Simulation summary

compound, symmetry, system, method, remark, result, measured
W, "Im-3m, cubic", -, PBEsol, -, electron-phonon resistivity at 300 K 5.1 micro-ohm cm, resistivity = 5.5 μΩ cm (293 K)
Li3PSe4, "P-43m, cubic", using the Li3PS4 cell parameters, B1WC, -, theoretical band gap 2.96 eV, -
Ta2W, "I4/mmm, tetragonal", -, MACE-MPA-0 (machine-learned potential), -, E_form -0.08 eV/atom, -
PbSi3, "P-6m2, hexagonal", -, PBEsol, -, average volume per atom 24.1 Å³/atom, -
FePd2Cu, "P4/mmm, tetragonal", under uniaxial strain of +0.75% in the [001] direction, PBEsol+SOC, -, mean density of states in a window of roughly ±0.2 eV centred on EF 0.711 states/eV per atom; largest local spin magnetic moment μ_spin 3.009 μB; highest atom-resolved orbital moment mL in absolute value 0.073 μB, -
Mg2Zn3SSe4, R3m, -, LDA+U, -, electron effective mass 0.14 m_0, -
IrN2, P21/c, -, r²SCAN+D3(BJ)-ATM, -, average volume per atom 9.1 Å³/atom, -
ZnTi, P4/nmm, -, LDA, -, E_form -0.18 eV/atom, -
ZrGaZn2, "I4/mmm, tetragonal", -, PBEsol, -, C13 72.73 GPa; C33 128.2 GPa; C44 25.50 GPa; ν_VRH 0.327; polycrystalline P-wave velocity 4.616 km/s; isotropic aggregate VS 2.341 km/s, -
BS, "Fmm2, orthorhombic", -, LDA, -, theoretical min. direct gap 2.993 eV, -
Fe2C, "I4/mcm, tetragonal", using the Fe2B cell parameters, r2SCAN, -, mean nearest-neighbour distance 2.149 Å; mean C-site bond distance (CN = 10) 2.155 Å, -
ZrTaNb2N4, Pmm2, -, r2SCAN, -, a-axis length 3.013 Å; length of lattice vector b 5.566 Å; cell parameter along the c axis 5.222 Å; density ρ 9.746 g/cc; mean nearest-neighbour distance 2.212 Å, -
Ca2IrRhAg, "Cm, monoclinic", -, rev-vdW-DF2, -, mean density of states in a window of roughly ±0.4 eV centred on EF 0.671 states/eV per atom, -
HfZr3, "Pmm2, orthorhombic", -, HSE06, -, theoretical band gap 0.00 eV, -
Rh5Ni, P4/mmm, at 4 GPa, HSE06, -, theoretical band gap 0.00 eV, -
Mg2Cu3S4Te, R3m, -1.5% uniaxial strain along [0001], PBEsol, -, mean density of states in a window of roughly ±0.2 eV centred on EF 0.638 states/eV per atom; energy relative to the unstrained structure 1.319 meV/atom; uniaxial normal stress (compression negative) -1.314 GPa, -
2H-CuAlO2, -, biaxially strained by +2% in the (11-20) plane, PBEsol, without LO-TO splitting, top zone-centre optical mode 808 1/cm, "unstrained CuAlO2 (delafossite 3R, R-3m): highest zone-centre phonon = 773 cm⁻¹ (powder, 300 K, Raman spectroscopy)"
ScGa2AlN4, "Pmm2, orthorhombic", -, r²SCAN+D3(BJ), without LO-TO splitting, top zone-centre optical mode 740 1/cm, -
SbOCl, "P4/nmm, tetragonal", -, HSE06+D3, -, theoretical min. direct gap 3.837 eV, -
Ge13C, "I-4m2, tetragonal", biaxially strained by -2% in the (001) plane, HISS, -, average volume per atom 20.1 Å³/atom, -
SrCaAuSb, "F-43m, cubic", -, HSE06, -, theoretical band gap 0.70 eV, -
Ti3CN2, Cm, -, PBEsol, doubtful, electron-phonon resistivity at 300 K 119.4 micro-ohm cm, -
PF5, "P6_3/mmc, hexagonal", -, rVV10, -, softest optical mode frequency at q = 0 (negative if unstable) 37.00 1/cm, -
RhPt5, "P2/m, monoclinic", -, r2SCAN, -, average volume per atom 15.0 Å³/atom, -